Compound	Symmetry	System	Method	Remark	Result	observed
ε-Fe5Al8	-	gallium incorporated on the aluminum sublattice (Ga_Al) (12-fold site), substitution level 1/16	DFT (PBEsol)	-	density of states within about 0.4 eV of the Fermi energy 0.542 states/eV per atom; DOS spin polarization near EF -48.90 %; total spin moment per cell 14.55 μB; maximum atom-resolved spin moment 1.848 μB	-
La-Ru-Sn compound LaRuSn	C2/m, monoclinic	(001) surface plane, film 19.9 angstroms in thickness	r2SCAN+SOC	doubtful: it includes the strain energy of another functional's geometry	γ_surf 0.81 J/m2	-
D019 Ni3In	-	silver incorporated on the nickel sublattice (Ag_Ni), 16.7% Ag doping	DFT (PBEsol)	-	maximum atom-resolved spin moment 0.000 μB	-
potassium yttrium ruthenium hydride KYRuH6	F-43m, cubic	neutral yttrium antisite on the ruthenium site (Y_Ru), 72-atom cell, μi = μi(pure element)	r2SCAN+D3(BJ)-ATM	doubtful: it includes the strain energy of another functional's geometry	E_f 2.46 eV	-
barium palladium gallium arsenide Ba2Pd6GaAs	R-3m, rhombohedral	(10-10) surface plane, film 7.6 angstroms in thickness	HSE06 hybrid DFT	doubtful: it includes the strain energy of another functional's geometry	γ_surf 0.89 J/m2	-
La-Pd-Ga compound LaPdGa	P-6m2, hexagonal	mercury incorporated on the gallium sublattice (Hg_Ga), substitution level 1/12	r2SCAN+SOC	-	density of states within about 0.4 eV of the Fermi energy 0.695 states/eV per atom	-
Ru6Al4SiGe	C2/m	-	r2SCAN+rVV10	-	density of states within about 0.4 eV of the Fermi energy 0.541 states/eV per atom	-
Ti-Ni-Cu-Al compound TiNi2CuAl2	Amm2, orthorhombic	(010) surface plane, film 6.3 angstroms in thickness	DFT-LDA	doubtful: it includes the strain energy of another functional's geometry	γ_surf 1.85 J/m2	-
Sr2Sc2O5	C2/m	(001) surface, 11.1 Å film	r2SCAN meta-GGA	-	calculated lowest direct bandgap 3.947 eV	-
strontium hafnate (SrHfO3)	Cmcm, orthorhombic	-	SOGGA11	-	formation energy -3.01 eV atom⁻¹	SrHfO3 (monoclinic): formation enthalpy = -1783.6 kJ/mol (298 K)
tantalum disilicide (TaSi2)	P3112, trigonal	rhodium incorporated on the silicon sublattice (Rh_Si), substitution level 1/18	HSE06 hybrid DFT	-	density of states within about 0.4 eV of the Fermi energy 0.283 states/eV per atom	-
rock-salt tin monoselenide	Fm-3m, cubic	(110) surface plane, film 10.5 angstroms in thickness	optB88-vdW	-	calculated Eg 0.00 eV	bulk SnSe (orthorhombic (GeS-type, Pnma)): band gap = 0.99 eV (single crystal, 20 K, x-polarised optical absorption)
NaBGeO4	I-4, tetragonal	(100) surface plane, film 9.6 angstroms in thickness	HSE06 hybrid DFT	-	calculated lowest direct bandgap 3.796 eV	-
In4Ga3Te6Se	P-1, triclinic	neutral selenium interstitial (Se_i), 28-atom cell, μi = μi(pure element)	DFT (PBEsol)	-	E_f 1.43 eV	-
copper lead fluoride CuPbF6	P-1, triclinic	-	r2SCANh	-	calculated largest Eg near the Fermi energy 2.217 eV; calculated E_gap (HOMO-LUMO) 2.217 eV; maximum atom-resolved spin moment 0.840 μB	-
Fe-Co-Ga compound FeCo5Ga2	I4/mmm, tetragonal	neutral iron antisite on the gallium site (Fe_Ga), simulation box of 32 atoms	DFT (PBEsol)	-	density of states within about 0.4 eV of the Fermi energy 0.876 states/eV per atom; DOS spin polarization near EF -53.53 %; total spin moment per cell 40.38 μB; maximum atom-resolved spin moment 2.737 μB	-
rubidium chromium selenide RbCrSe2	R-3m, rhombohedral	(11-20) surface plane, film 3.8 angstroms in thickness	r2SCAN meta-GGA	-	workfunction 3.48 eV	-
Y-Pt-Ga-Sn compound Y3PtGa3Sn2	P-62m, hexagonal	(10-10) surface plane, film 12.5 angstroms in thickness	HSE06 hybrid DFT	doubtful	density of states within about 0.2 eV of the Fermi energy 0.247 states/eV per atom	-
V3Mo	Cmcm	(001) surface, 6.4 Å film	DFT-LDA	doubtful: it includes the strain energy of another functional's geometry	γ_surf 3.06 J/m2	-
Au-Cu-Zn compound AuCu3Zn4	P4/mmm, tetragonal	-	v2-sregTM	-	density of states within about 0.4 eV of the Fermi energy 0.256 states/eV per atom	-
nickel gallium aluminum oxide NiGaAlO4	Imma, orthorhombic	indium incorporated on the gallium sublattice (In_Ga), substitution level 1/4	HSE06 hybrid DFT	not the ground state	calculated largest Eg near the Fermi energy 3.318 eV; calculated E_gap (HOMO-LUMO) 3.318 eV; total spin moment per cell 8 μB; maximum atom-resolved spin moment 1.720 μB	-
AgCu2VSe4	P-42m	neutral Ag-on-V antisite, 32-atom cell	HSE06 hybrid DFT	-	calculated largest Eg near the Fermi energy 0.899 eV; calculated E_gap (HOMO-LUMO) 0.000 eV; total spin moment per cell 4 μB; maximum atom-resolved spin moment 0.407 μB	-
Ru-Au-Al compound Ru2AuAl3	P4/mmm, tetragonal	(110) surface plane, film 10.9 angstroms in thickness	SevenNet-0 (machine-learned potential)	-	γ_surf 1.47 J/m2	-
open-framework Si (Si24)	Cmcm	Co substituting for Si (site 1 of 3), 1 in 60	r2SCAN+rVV10	-	total spin moment per cell 1 μB; maximum atom-resolved spin moment 0.954 μB	-
tin zirconium fluoride Sn2ZrF8	C2/m, monoclinic	atomically thin sheet, 1-layer slab	HISS	-	VBM depth below vacuum 7.65 eV	-
double perovskite LiLa2SbO6	-	(010) surface plane, film 8.6 angstroms in thickness	DFT (PBEsol)	-	VBM depth below vacuum 5.68 eV	-
Rh-Co-Ni-Al compound RhCo2NiAl4	R-3m, rhombohedral	-	DFT-LDA	-	density of states within about 0.2 eV of the Fermi energy 0.665 states/eV per atom; DOS spin polarization near EF 3.70 %; maximum atom-resolved spin moment 0.275 μB	-
La-Ag-In compound La2AgIn3	P3m1, trigonal	(11-20) surface plane, film 9.8 angstroms in thickness	r2SCAN+SOC	-	density of states within about 0.2 eV of the Fermi energy 0.722 states/eV per atom	-
HfZrAg	P4/nmm	-	MACE-MPA-0 (machine-learned potential)	doubtful: it relaxed to a cell whose proportions differ from the given one's by over 8%	formation energy -0.06 eV atom⁻¹	-
scandium copper selenide ScCuSe2	P3m1, trigonal	-	HSE06 hybrid DFT	-	calculated Eg 1.64 eV	-
Pt-Pd-Al compound Pt8PdAl2	C2/m, monoclinic	(001) surface plane, film 11.9 angstroms in thickness	HSE06 hybrid DFT	doubtful: it includes the strain energy of another functional's geometry	γ_surf 1.97 J/m2	-
Cr-Fe-Al compound CrFe2Al	P4/mmm, tetragonal	tungsten incorporated on the chromium sublattice (W_Cr), substitution level 1/8	DFT (PBEsol)	-	density of states within about 0.4 eV of the Fermi energy 1.013 states/eV per atom; maximum atom-resolved spin moment 0.000 μB	-